Pd2MnSb in Fm-3m, keeping the MnNi2Sb lattice; PBEsol; total magnetic moment per atom: 0.94 μ_B/atom [experiment: unstrained Pd2MnSb (L2_1 Heusler, Fm-3m): saturation moment per atom = 1.1 μB]
WTi in P4/mmm; LDA (VWN) (remark: doubtful); total magnetic moment per atom: 0.00 μ_B/atom
TmLi2In in Fm-3m, on the lattice of TmAu2In; r2SCAN+rVV10; total magnetic moment per atom: 0.40 μ_B/atom
MnCrBa2O6 in Fm-3m; r2SCAN; total magnetic moment per atom: 0.10 μ_B/atom
Ba2CaIrO6 in Fm-3m; PBE (remark: not the ground state); total magnetic moment per atom: 0.29 μ_B/atom
AlCo in Pm-3m, keeping the CoSi lattice; PBEsol; total magnetic moment per atom: 0.00 μ_B/atom
FeNaAsO4 in Pnma; LDA (remark: not the ground state); total magnetic moment per atom: 0.57 μ_B/atom
InMn3N in Pm-3m; HSE06; total magnetic moment per atom: 1.91 μ_B/atom [experiment: saturation moment per atom = 0.618 μB (perovskite, ferromagnetic, per Mn atom)]
Cd3Mn3O8 in C2/m, +1.5% [010] uniaxial strain; PBEsol; total magnetic moment per atom: 0.76 μ_B/atom
TiRuO4 in P21/c, at 5 GPa; PBEsol; total magnetic moment per atom: 0.07 μ_B/atom
FeCoSn2 in P6/mmm, +1.2% biaxial strain in the (0001) plane; PBE; total magnetic moment per atom: 0.45 μ_B/atom
FeInO3 in Cmcm; r2SCAN; total magnetic moment per atom: 0.00 μ_B/atom
B2 PdMn, +2% [001] uniaxial strain; r2SCAN; total magnetic moment per atom: 0.00 μ_B/atom
Ni3Fe2Mn in Pmma, +0.75% [001] uniaxial strain; PBE; total magnetic moment per atom: 1.58 μ_B/atom
V3AlKO8 in Cm; PBE+U; total magnetic moment per atom: 0.23 μ_B/atom
Co in Fm-3m, collinear AFM, moments changing sign from one (111) plane to the next; PBE; total magnetic moment per atom: 0.00 μ_B/atom [experiment: Co (Fm-3m): net moment = 1.75 μB/atom (extrapolated to 0 K, by extrapolation from cubic alloys)]
TiCrCN in R3m; PBEsol; total magnetic moment per atom: 0.38 μ_B/atom
double perovskite Ba2NiMoO6 in Fm-3m; revPBE (remark: not the ground state); total magnetic moment per atom: 0.20 μ_B/atom
PbMnCl6 in R3; rev-vdW-DF2; total magnetic moment per atom: 0.38 μ_B/atom
Sn4VS9Se in P3m1; LDA; total magnetic moment per atom: 0.07 μ_B/atom
AuFeC2O6 in R-3; LDA (remark: not the ground state; doubtful); total magnetic moment per atom: 0.49 μ_B/atom
Fe5Ni3 in Cmmm; r2SCAN; total magnetic moment per atom: 1.88 μ_B/atom [experiment: Fe0.625Ni0.375 (alloy): saturation moment per atom = 1.914 μB (2 K, mean moment, mainly fcc)]
Cr4Ba3O9 in R-3; PBE+U; total magnetic moment per atom: 0.00 μ_B/atom
Cr2SrAs2 in I4/mmm, +2.4% [001] uniaxial strain; PBE; total magnetic moment per atom: 0.00 μ_B/atom
NiCo2VSi2 in Pmc2_1, +2.4% biaxial strain parallel to (001); r2SCAN; total magnetic moment per atom: 0.51 μ_B/atom
MnNbAs2 in P-3m1, -2% biaxial strain in the (0001) plane; PBEsol; total magnetic moment per atom: 0.50 μ_B/atom
FePt2Au in P4/mmm, on the lattice of FePt2Ni; PBEsol; total magnetic moment per atom: 0.94 μ_B/atom
Co2Ba2OS2F2 in I4/mmm; PBE; total magnetic moment per atom: 0.61 μ_B/atom
full-Heusler AlFeCo2; LAK; total magnetic moment per atom: 1.26 μ_B/atom [experiment: saturation moment per atom = 1.32 μB (L2_1, 4 K)]
NiAu in P4/mmm, spins alternating (100) planes; r2SCAN+rVV10; total magnetic moment per atom: 0.00 μ_B/atom
FeKF3 in Pm-3m; PBE (remark: not the ground state); total magnetic moment per atom: 0.00 μ_B/atom
NbFePb2O6 in P4/mmm, -1% [001] uniaxial strain; PBE (remark: not the ground state); total magnetic moment per atom: 0.40 μ_B/atom